{"formula": "Ba3Sc2P4", "sg": "Pnna", "xc": "PET-MAD, harmonic, on a structure that the potential relaxed and DFT didn't", "lowest optical phonon at Γ (negative if imaginary) by a learned potential [cm⁻¹]": -41, "highest phonon at Γ without the LO shift by a learned potential [cm⁻¹]": 376, "lowest phonon among the waves that double the cell (negative if imaginary) by a learned potential [cm⁻¹]": -31, "most imaginary phonon (negative, or 0 if there is none) by a learned potential [cm⁻¹]": -41, "top of the phonon spectrum by a learned potential [cm⁻¹]": 379}
{"formula": "Ag2SrSe2", "sg": "I41/amd", "xc": "a learned potential, harmonic, on a structure that the potential relaxed and DFT didn't", "lowest optical phonon at Γ (negative if imaginary) by a learned potential [cm⁻¹]": -5, "highest phonon at Γ without the LO shift by a learned potential [cm⁻¹]": 251, "lowest phonon among the waves that double the cell (negative if imaginary) by a learned potential [cm⁻¹]": -6, "top of the phonon spectrum by a learned potential [cm⁻¹]": 268}
{"formula": "SrW5Si3", "sg": "Pmma", "xc": "PET-MAD, harmonic, on a structure that the potential relaxed and DFT didn't", "lowest optical phonon at Γ (negative if imaginary) by a learned potential [cm⁻¹]": 12, "highest phonon at Γ without the LO shift by a learned potential [cm⁻¹]": 387, "lowest phonon among the waves that double the cell (negative if imaginary) by a learned potential [cm⁻¹]": 3, "most imaginary phonon (negative, or 0 if there is none) by a learned potential [cm⁻¹]": 0, "top of the phonon spectrum by a learned potential [cm⁻¹]": 391, "mean phonon frequency by a learned potential [cm⁻¹]": 187}
{"formula": "TbTiTaN4", "sg": "Pnma", "xc": "PET-OMat, harmonic, on a structure that the potential relaxed and DFT didn't", "lowest optical phonon at Γ (negative if imaginary) by a learned potential [cm⁻¹]": -34, "highest phonon at Γ without the LO shift by a learned potential [cm⁻¹]": 729, "lowest phonon among the waves that double the cell (negative if imaginary) by a learned potential [cm⁻¹]": -40, "most imaginary phonon (negative, or 0 if there is none) by a learned potential [cm⁻¹]": -40, "top of the phonon spectrum by a learned potential [cm⁻¹]": 729}
{"formula": "BaTi2Se5", "sg": "P21/m", "xc": "PET-MAD, harmonic, on a structure that the potential relaxed and DFT didn't", "lowest optical phonon at Γ (negative if imaginary) by a learned potential [cm⁻¹]": 10, "highest phonon at Γ without the LO shift by a learned potential [cm⁻¹]": 362, "lowest phonon among the waves that double the cell (negative if imaginary) by a learned potential [cm⁻¹]": 5, "most imaginary phonon (negative, or 0 if there is none) by a learned potential [cm⁻¹]": 0, "top of the phonon spectrum by a learned potential [cm⁻¹]": 362, "mean phonon frequency by a learned potential [cm⁻¹]": 138}
{"formula": "SrC3", "sg": "C2/m", "xc": "PET-MAD, harmonic, on a structure that the potential relaxed and DFT didn't", "lowest optical phonon at Γ (negative if imaginary) by a learned potential [cm⁻¹]": 45, "highest phonon at Γ without the LO shift by a learned potential [cm⁻¹]": 1882, "lowest phonon among the waves that double the cell (negative if imaginary) by a learned potential [cm⁻¹]": 23, "most imaginary phonon (negative, or 0 if there is none) by a learned potential [cm⁻¹]": 0, "top of the phonon spectrum by a learned potential [cm⁻¹]": 1889, "mean phonon frequency by a learned potential [cm⁻¹]": 497}
{"formula": "ilmenite-type magnesium metagermanate", "sg": "R-3", "lab value": "highest zone-centre phonon 722 cm⁻¹ (powder, Raman and infrared spectroscopy)", "xc": "a learned potential, harmonic, on a structure that the potential relaxed and DFT didn't", "lowest optical phonon at Γ (negative if imaginary) by a learned potential [cm⁻¹]": 211, "highest phonon at Γ without the LO shift by a learned potential [cm⁻¹]": 735, "lowest phonon among the waves that double the cell (negative if imaginary) by a learned potential [cm⁻¹]": 123, "most imaginary phonon (negative, or 0 if there is none) by a learned potential [cm⁻¹]": 0, "top of the phonon spectrum by a learned potential [cm⁻¹]": 840, "mean phonon frequency by a learned potential [cm⁻¹]": 441}
{"formula": "NiSn2Te3", "sg": "P63/mmc", "xc": "PET-MAD, harmonic, on a structure that the potential relaxed and DFT didn't", "lowest optical phonon at Γ (negative if imaginary) by a learned potential [cm⁻¹]": 13, "highest phonon at Γ without the LO shift by a learned potential [cm⁻¹]": 253, "lowest phonon among the waves that double the cell (negative if imaginary) by a learned potential [cm⁻¹]": 9, "most imaginary phonon (negative, or 0 if there is none) by a learned potential [cm⁻¹]": 0, "top of the phonon spectrum by a learned potential [cm⁻¹]": 257, "mean phonon frequency by a learned potential [cm⁻¹]": 115}
{"formula": "SrTa3Au", "sg": "Pmma", "xc": "PET-MAD, harmonic, on a structure that the potential relaxed and DFT didn't", "lowest optical phonon at Γ (negative if imaginary) by a learned potential [cm⁻¹]": 6, "highest phonon at Γ without the LO shift by a learned potential [cm⁻¹]": 157, "lowest phonon among the waves that double the cell (negative if imaginary) by a learned potential [cm⁻¹]": 2, "most imaginary phonon (negative, or 0 if there is none) by a learned potential [cm⁻¹]": 0, "top of the phonon spectrum by a learned potential [cm⁻¹]": 163, "mean phonon frequency by a learned potential [cm⁻¹]": 97}
{"formula": "Sc2Si", "sg": "P-62m", "xc": "PET-OMat, harmonic, on a structure that the potential relaxed and DFT didn't", "lowest optical phonon at Γ (negative if imaginary) by a learned potential [cm⁻¹]": 118, "highest phonon at Γ without the LO shift by a learned potential [cm⁻¹]": 337, "lowest phonon among the waves that double the cell (negative if imaginary) by a learned potential [cm⁻¹]": 83, "most imaginary phonon (negative, or 0 if there is none) by a learned potential [cm⁻¹]": 0, "top of the phonon spectrum by a learned potential [cm⁻¹]": 337, "mean phonon frequency by a learned potential [cm⁻¹]": 196}
{"formula": "LaMnHfO5", "sg": "P31m", "xc": "PET-OMat, harmonic, on a structure that the potential relaxed and DFT didn't", "lowest optical phonon at Γ (negative if imaginary) by a learned potential [cm⁻¹]": 45, "highest phonon at Γ without the LO shift by a learned potential [cm⁻¹]": 673, "lowest phonon among the waves that double the cell (negative if imaginary) by a learned potential [cm⁻¹]": 47, "most imaginary phonon (negative, or 0 if there is none) by a learned potential [cm⁻¹]": 0, "top of the phonon spectrum by a learned potential [cm⁻¹]": 675, "mean phonon frequency by a learned potential [cm⁻¹]": 320}
{"formula": "Ca4HfAs4", "sg": "P-43n", "xc": "PET-MAD, harmonic, on a structure that the potential relaxed and DFT didn't", "lowest optical phonon at Γ (negative if imaginary) by a learned potential [cm⁻¹]": 50, "highest phonon at Γ without the LO shift by a learned potential [cm⁻¹]": 265, "lowest phonon among the waves that double the cell (negative if imaginary) by a learned potential [cm⁻¹]": 42, "most imaginary phonon (negative, or 0 if there is none) by a learned potential [cm⁻¹]": 0, "top of the phonon spectrum by a learned potential [cm⁻¹]": 272, "mean phonon frequency by a learned potential [cm⁻¹]": 145}
{"formula": "La8Rh13C6", "sg": "P1", "xc": "PET-OMat, harmonic, on a structure that the potential relaxed and DFT didn't", "lowest optical phonon at Γ (negative if imaginary) by a learned potential [cm⁻¹]": 34, "highest phonon at Γ without the LO shift by a learned potential [cm⁻¹]": 1375, "lowest phonon among the waves that double the cell (negative if imaginary) by a learned potential [cm⁻¹]": 18, "most imaginary phonon (negative, or 0 if there is none) by a learned potential [cm⁻¹]": 0, "top of the phonon spectrum by a learned potential [cm⁻¹]": 1379, "mean phonon frequency by a learned potential [cm⁻¹]": 211}
{"formula": "SrTi3Ag5", "sg": "Cmcm", "xc": "PET-MAD, harmonic, on a structure that the potential relaxed and DFT didn't", "lowest optical phonon at Γ (negative if imaginary) by a learned potential [cm⁻¹]": 15, "highest phonon at Γ without the LO shift by a learned potential [cm⁻¹]": 301, "lowest phonon among the waves that double the cell (negative if imaginary) by a learned potential [cm⁻¹]": 6, "most imaginary phonon (negative, or 0 if there is none) by a learned potential [cm⁻¹]": 0, "top of the phonon spectrum by a learned potential [cm⁻¹]": 301, "mean phonon frequency by a learned potential [cm⁻¹]": 136}
{"formula": "Al2B5", "sg": "C2/m", "xc": "PET-MAD, harmonic, on a structure that the potential relaxed and DFT didn't", "lowest optical phonon at Γ (negative if imaginary) by a learned potential [cm⁻¹]": 263, "highest phonon at Γ without the LO shift by a learned potential [cm⁻¹]": 945, "lowest phonon among the waves that double the cell (negative if imaginary) by a learned potential [cm⁻¹]": 170, "most imaginary phonon (negative, or 0 if there is none) by a learned potential [cm⁻¹]": 0, "top of the phonon spectrum by a learned potential [cm⁻¹]": 961, "mean phonon frequency by a learned potential [cm⁻¹]": 545}
{"formula": "Gd2RuO5", "sg": "Pnma", "xc": "PET-OMat, harmonic, on a structure that the potential relaxed and DFT didn't", "lowest optical phonon at Γ (negative if imaginary) by a learned potential [cm⁻¹]": 41, "highest phonon at Γ without the LO shift by a learned potential [cm⁻¹]": 692, "lowest phonon among the waves that double the cell (negative if imaginary) by a learned potential [cm⁻¹]": 35, "most imaginary phonon (negative, or 0 if there is none) by a learned potential [cm⁻¹]": 0, "top of the phonon spectrum by a learned potential [cm⁻¹]": 692, "mean phonon frequency by a learned potential [cm⁻¹]": 290}
{"formula": "GaHfN", "sg": "P3m1", "xc": "PET-MAD, harmonic, on a structure that the potential relaxed and DFT didn't", "lowest optical phonon at Γ (negative if imaginary) by a learned potential [cm⁻¹]": 5, "highest phonon at Γ without the LO shift by a learned potential [cm⁻¹]": 675, "lowest phonon among the waves that double the cell (negative if imaginary) by a learned potential [cm⁻¹]": -72, "most imaginary phonon (negative, or 0 if there is none) by a learned potential [cm⁻¹]": -72, "top of the phonon spectrum by a learned potential [cm⁻¹]": 675}
{"formula": "AcSbS3", "sg": "P21/c", "xc": "PET-OMat, harmonic, on a structure that the potential relaxed and DFT didn't", "lowest optical phonon at Γ (negative if imaginary) by a learned potential [cm⁻¹]": 37, "highest phonon at Γ without the LO shift by a learned potential [cm⁻¹]": 337, "lowest phonon among the waves that double the cell (negative if imaginary) by a learned potential [cm⁻¹]": 19, "most imaginary phonon (negative, or 0 if there is none) by a learned potential [cm⁻¹]": 0, "top of the phonon spectrum by a learned potential [cm⁻¹]": 348, "mean phonon frequency by a learned potential [cm⁻¹]": 160}
{"formula": "SrCrTiO6", "sg": "P-1", "xc": "PET-MAD, harmonic, on a structure that the potential relaxed and DFT didn't", "lowest optical phonon at Γ (negative if imaginary) by a learned potential [cm⁻¹]": 24, "highest phonon at Γ without the LO shift by a learned potential [cm⁻¹]": 935, "lowest phonon among the waves that double the cell (negative if imaginary) by a learned potential [cm⁻¹]": 12, "most imaginary phonon (negative, or 0 if there is none) by a learned potential [cm⁻¹]": 0, "top of the phonon spectrum by a learned potential [cm⁻¹]": 953, "mean phonon frequency by a learned potential [cm⁻¹]": 379}
{"formula": "Ba2CuSe3", "sg": "P4/nmm", "xc": "PET-MAD, harmonic, on a structure that the potential relaxed and DFT didn't", "lowest optical phonon at Γ (negative if imaginary) by a learned potential [cm⁻¹]": 30, "highest phonon at Γ without the LO shift by a learned potential [cm⁻¹]": 215, "lowest phonon among the waves that double the cell (negative if imaginary) by a learned potential [cm⁻¹]": 15, "most imaginary phonon (negative, or 0 if there is none) by a learned potential [cm⁻¹]": 0, "top of the phonon spectrum by a learned potential [cm⁻¹]": 215, "mean phonon frequency by a learned potential [cm⁻¹]": 101}
{"formula": "PdSc2O4", "sg": "Cmce", "xc": "PET-MAD, harmonic, on a structure that the potential relaxed and DFT didn't", "lowest optical phonon at Γ (negative if imaginary) by a learned potential [cm⁻¹]": 97, "highest phonon at Γ without the LO shift by a learned potential [cm⁻¹]": 654, "lowest phonon among the waves that double the cell (negative if imaginary) by a learned potential [cm⁻¹]": 30, "most imaginary phonon (negative, or 0 if there is none) by a learned potential [cm⁻¹]": 0, "top of the phonon spectrum by a learned potential [cm⁻¹]": 687, "mean phonon frequency by a learned potential [cm⁻¹]": 367}
{"formula": "MoAu3P2", "sg": "Pm", "xc": "PET-MAD, harmonic, on a structure that the potential relaxed and DFT didn't", "lowest optical phonon at Γ (negative if imaginary) by a learned potential [cm⁻¹]": 7, "highest phonon at Γ without the LO shift by a learned potential [cm⁻¹]": 499, "lowest phonon among the waves that double the cell (negative if imaginary) by a learned potential [cm⁻¹]": 3, "most imaginary phonon (negative, or 0 if there is none) by a learned potential [cm⁻¹]": 0, "top of the phonon spectrum by a learned potential [cm⁻¹]": 503, "mean phonon frequency by a learned potential [cm⁻¹]": 181}
{"formula": "Sr2ZnSiS5", "sg": "P21/c", "xc": "PET-MAD, harmonic, on a structure that the potential relaxed and DFT didn't", "lowest optical phonon at Γ (negative if imaginary) by a learned potential [cm⁻¹]": 36, "highest phonon at Γ without the LO shift by a learned potential [cm⁻¹]": 541, "lowest phonon among the waves that double the cell (negative if imaginary) by a learned potential [cm⁻¹]": -19, "most imaginary phonon (negative, or 0 if there is none) by a learned potential [cm⁻¹]": -19, "top of the phonon spectrum by a learned potential [cm⁻¹]": 548}
{"formula": "PdHf2O6", "sg": "Pnma", "xc": "PET-MAD, harmonic, on a structure that the potential relaxed and DFT didn't", "lowest optical phonon at Γ (negative if imaginary) by a learned potential [cm⁻¹]": 79, "highest phonon at Γ without the LO shift by a learned potential [cm⁻¹]": 763, "lowest phonon among the waves that double the cell (negative if imaginary) by a learned potential [cm⁻¹]": 47, "most imaginary phonon (negative, or 0 if there is none) by a learned potential [cm⁻¹]": 0, "top of the phonon spectrum by a learned potential [cm⁻¹]": 770, "mean phonon frequency by a learned potential [cm⁻¹]": 385}